PBEsol+DMFT predicts that Ru2CoSn (space group F-43m) has a largest long-lived d-shell local moment in the paramagnetic state of 1.196 μB, a largest instantaneous d-electron local moment of 1.683 μB and a quasiparticle mass enhancement 1/Z of 3.091.
MACE-MPA-0 (machine-learned potential) gives orthorhombic cadmium diphosphide (at a pressure of 3 GPa) a volume per atom of 23 Å³ per atom. In the lab, CdP2 (Pna21) at ambient pressure shows a volume of 23.07 Å³/atom (diffraction).
r²SCAN predicts that BaCrSe3 (space group Pm-3m) (same cell size and shape as BaMoSe3) has a C44 of 15.08 GPa, a maximum local spin moment of 3.028 μB, a Voigt-Reuss-Hill Poisson ratio ν_VRH of 0.342, a polycrystalline longitudinal sound velocity of 3.806 km s⁻¹, a S-wave velocity of the polycrystalline material of 1.864 km s⁻¹ and a Debye temperature from elastic constants of 211.5 K.
PET-OMAD-S (machine-learned potential) predicts that Ta3V2Al6 (space group Cmmm) has a volume per atom of 15 Å³ per atom.
TASK predicts that MgCd3SeTe3 (space group Amm2) has a theoretical bandgap energy of 2.0 eV.
PBEsol predicts that TiPdGe (space group Pnma) (-1% biaxial strain in the (100) plane) has a reflectivity R(λ = 589 nm) of 54.92 %, a refractive index at 589 nm of 3.334, an imaginary part of the refractive index at 589 nm of 3.286, a refractive index at 193 nm of 1.585 and an imaginary part of the refractive index at 193 nm of 2.042.
RPA@r²SCAN gives TiAu4 (space group C2/m) an E_form of -0.2 eV/atom.
LAK predicts that MgMn2Rh3 (space group P4/mmm) has a mean density of states in a window of roughly ±0.2 eV centred on E_F of 0.948 states/eV per atom, a spin polarisation near the Fermi level of 59.20 % and a maximum local spin moment of 3.790 μB.
OFR2 predicts that Sc6ZnSe2 (space group P-62m) (remark: doubtful: it includes the strain energy of another functional's geometry) has an E_form of -0.8 eV/atom.
SCAN predicts that Mo2N (space group I41/amd) (+2.4% uniaxial strain along [110]) has a volume per atom of 12 Å³ per atom. Experiment gives unstrained Mo2N (I41/amd) a volume of 11.76 Å³/atom (diffraction).
WC predicts that Al4CO4 (space group Cmc21) (+6.75% shear strain between [010] and [100]) (remark: doubtful) has a harmonic mean of the directional hole effective masses of 4.259 m_e.
LDA gives a two-dimensional (2D) nanosheet of Hg6TeS3Se2 a harmonic mean of the directional hole effective masses of 0.238 m_e.